r2SCAN predicts that monoclinic InNiLa4 in P2_1/m, monoclinic has an atomic volume of 30.6 Å^3/atom.

r2SCAN+rVV10 predicts that monoclinic C12H10N2O in Pc, monoclinic has an atomic volume of 9.2 Å^3/atom.

r2SCAN+U+rVV10 gives orthorhombic CoOCl2 in Immm, orthorhombic an atomic volume of 17.5 Å^3/atom.

r2SCAN predicts that orthorhombic PaCsTeO6 in Imma, orthorhombic has an atomic volume of 17.8 Å^3/atom.

In the lab, NbNaO3 (Pbcm) shows a volume of 11.88 Å³/atom (diffraction). r2SCAN predicts that T1-phase NbNaO3 has an atomic volume of 11.8 Å^3/atom.

r2SCAN gives orthorhombic Ir2RhW in Amm2, orthorhombic an atomic volume of 14.3 Å^3/atom.

r2SCAN predicts that hexagonal Cr4GeC2S in P-6m2, hexagonal has an atomic volume of 11.8 Å^3/atom.

r2SCAN gives tetragonal InGe2NbO8 in I-4m2, tetragonal an atomic volume of 11.4 Å^3/atom.

r2SCAN predicts that MnCo2 in Fd-3m has an atomic volume of 12.3 Å^3/atom.

r2SCAN+rVV10 gives triclinic C24H26Cl2CoN4O16 in P-1, triclinic an atomic volume of 9.5 Å^3/atom.

r2SCAN+rVV10 predicts that rhombohedral Sn2AuSeS3 in R-3m, rhombohedral has an atomic volume of 25.2 Å^3/atom.

r2SCAN predicts that CaAgZnSi2 in I-4m2 has an atomic volume of 18.4 Å^3/atom.

r2SCAN gives tetragonal IrRhFeW in I-4m2, tetragonal an atomic volume of 13.9 Å^3/atom.

r2SCAN gives cubic Mg2Sc6CN in Fm-3m, cubic an atomic volume of 19.0 Å^3/atom.

r2SCAN+U gives Na2Pu2O7 in P21/m an atomic volume of 14.2 Å^3/atom.

r2SCAN predicts that tetragonal BeSb2O6 in P4_2/mnm, tetragonal has an atomic volume of 10.2 Å^3/atom.

r2SCAN gives trigonal RuLi2K3F9 in P-3m1, trigonal an atomic volume of 13.4 Å^3/atom.

r2SCAN gives Mg4GaSn in P4/mmm an atomic volume of 24.1 Å^3/atom.

r2SCAN+rVV10 predicts that orthorhombic CdLaRbSe3 in Cmcm, orthorhombic has an atomic volume of 31.6 Å^3/atom.

r2SCAN gives orthorhombic Zn3Cu2Ca3 in Cmcm, orthorhombic an atomic volume of 21.0 Å^3/atom.

r2SCAN predicts that AgAu8Zn6 in R-3 has an atomic volume of 17.3 Å^3/atom.

r2SCAN predicts that TiCr2Al5 in I4/mmm has an atomic volume of 15.1 Å^3/atom.

r2SCAN predicts that orthorhombic In2ZnAu8 in Immm, orthorhombic has an atomic volume of 18.8 Å^3/atom.

r2SCAN gives orthorhombic Zn5CuCa6 in Cmmm, orthorhombic an atomic volume of 24.0 Å^3/atom.

r2SCAN+rVV10 gives monoclinic SmNd2K3Se6 in C2/m, monoclinic an atomic volume of 30.2 Å^3/atom.

r2SCAN+rVV10 gives triclinic KS6Br in P-1, triclinic an atomic volume of 28.5 Å^3/atom.

r2SCAN+rVV10 gives tetragonal Sn4PSe3 in I4/mmm, tetragonal an atomic volume of 25.3 Å^3/atom.

r2SCAN gives tetragonal Pd12VCa3 in P4/mmm, tetragonal an atomic volume of 16.4 Å^3/atom.

r2SCAN predicts that Ba2Zn4SnSi3 in P-4m2 has an atomic volume of 21.7 Å^3/atom.

r2SCAN gives CaZn10In in Pmmm an atomic volume of 17.0 Å^3/atom.

r2SCAN predicts that tetragonal MnZrAs in I4/mmm, tetragonal has an atomic volume of 17.0 Å^3/atom.

r2SCAN predicts that cubic MgGeF6 in Fm-3m, cubic has an atomic volume of 13.4 Å^3/atom.